Computed values

compound & symmetry & system & measured & theory & remark & calculated smallest direct gap [eV] \\
\hline
KNbSe3 & R3m & - & - & GW (G0W0@PBE) & - & 1.568 \\
WMo3S8 & P-6m2 & +1% equibiaxial strain in (0001) & - & GFN1-xTB (tight binding) & doubtful: it relaxed to a cell whose proportions differ from the given one's by over 8% & 0.784 \\
cubic rubidium zinc fluoride & - & - & - & GW (G0W0@PBEsol) & - & 8.639 \\
InY4AlN6 & P3m1 & - & - & DFT-PBEsol & - & 1.444 \\
silicon dioxide (SiO2) & P3_121 & at p = 5 GPa & SiO2 (P42/mnm) at ambient pressure: optical gap = 8.75 eV (single crystal, 290 K, optical absorption threshold) & PBEsol0 & - & 8.628 \\
CsKHCl & P4mm & -1.2% uniaxial strain along [001] & - & HSE06@PBE & - & 4.307 \\
Bi2VAsO8 & I-4 & +0.8% equibiaxial strain in (110) & - & DFT-PBEsol & - & 2.412 \\
beta-silicon nitride & P6_3/m & - & Si3N4 (γ, spinel, Fd-3m): band gap = 5.05 eV & LAK & - & 5.595 \\
hafnium germanate (HfGeO4) & Cmmm & +3.6% shear deformation between [001] and [100] & - & DFT-PBEsol & - & 1.483 \\
GaAlBN3 & P3m1 & at p = 3 GPa & - & DFT (LDA) & - & 3.335 \\
potassium bromide (KBr) & Fm-3m & with the lattice vectors of KCl & unstrained KBr (Fm-3m): band gap = 7.5 eV & HSE06@PBE & - & 5.827 \\
CdMgSTe & R3m & - & - & DFT-PBE & - & 0.763 \\
PbGeO2 & Cm & at 2 GPa & - & HSE06@PBE & - & 2.228 \\
Sc8AlInN10 & R-3m & at 9 GPa & - & hybrid DFT (HSE06) & - & 2.295 \\
InScNAs & P3m1 & - & - & DFT-PBE & - & 0.168 \\
BiSbSeTe2 & R3m & - & - & HSE06@PBE & doubtful: the gap is so narrow that the bands may be crossed or inverted & 0.042 \\
ScInGa2O6 & R3 & -0.75% equibiaxial strain in (0001) & - & DFT (r2SCAN) & - & 3.733 \\
K2BrI & P4/mmm & +2.25% shear deformation between [100] and [001] & - & HSE06@PBE & - & 4.238 \\
In2Al3P4As & R3m & with the lattice vectors of Ga2Al3P4As & - & B3LYP & - & 3.357 \\
NaBiSeTe & P3m1 & - & - & GW (G0W0@PBE) & - & 1.161 \\
NaLiNb2O6 & R3 & - & - & HSE06@PBE & - & 5.110 \\
h-BN & P63/mmc & - & BN (hexagonal (layered), P63/mmc): smallest direct gap = 6.42 eV (film, 300 K, photocurrent excitation spectroscopy) & GW (G0W0@LDA) & - & 4.945 \\
Al2PAs & Pm & uniaxial strain ∥ [010]: -0.8% & - & HSE06@PBE & - & 2.051 \\
Ba6GeN2Te & P-6m2 & +1% equibiaxial strain in (0001) & - & GLLB-SC & - & 1.252 \\
InAlSb2 & R3m & at p = 8 GPa & - & GW (G0W0@PBEsol) & - & 1.656 \\
InAl3N4 & P3m1 & - & - & HSEsol & - & 2.438 \\
Cd3BeSe3Te & P3m1 & - & - & hybrid DFT (HSE06) & - & 1.831 \\
cubic perovskite AgMgF3 & - & - & - & GW (G0W0@PBE) & - & 5.787 \\
InB5N6 & Cm & - & - & HSE06@PBE & - & 1.885 \\
aluminium chloride (AlCl3) & C2/m & -0.75% equibiaxial strain in (001) & - & HSE06@PBE & - & 6.675 \\
Ge2SbScTe5 & P3m1 & +3.6% equibiaxial strain in (0001) & - & PBE0 & - & 1.212 \\
CSi9 & I-4 & +4.5% shear deformation between [100] and [001] & - & rSCAN & - & 1.174 \\